Benchmark for CePdGa6 (P4/mmm)

### Lattice constant c
| source | value | notes |
|---|---|---|
| measured | 7.917 Å | layered tetragonal, single crystal X-ray diffraction |
| measured | 7.922 Å | single crystal, single-crystal X-ray diffraction |
| r2SCAN | 7.806 Å | calculated |
| PBEsol | 7.788 Å | calculated |
| PBE | 7.92 Å | calculated |

### Net moment
| source | value | notes |
|---|---|---|
| measured | 0.1375 μB | saturation moment per atom, layered tetragonal, single crystal, in a saturating field, 2 K, SQUID magnetization |
| optPBE-vdW | 0.101 μB/atom | calculated |
| WC | 0.089 μB/atom | calculated |
| PBE | 0.075 μB/atom | calculated |
| r2SCAN | 0.128 μB/atom | calculated |
| MS2 | 0.088 μB/atom | calculated |
| PBEsol+U+SOC | 0.031 μB/atom | calculated |
| PBEsol | 0.029 μB/atom | calculated |

### Lattice constant a
| source | value | notes |
|---|---|---|
| measured | 4.35 Å | single crystal, single-crystal X-ray diffraction |
| measured | 4.345 Å | layered tetragonal, single crystal X-ray diffraction |
| r2SCAN | 4.346 Å | calculated |
| PBE | 4.387 Å | calculated |
| PBEsol | 4.313 Å | calculated |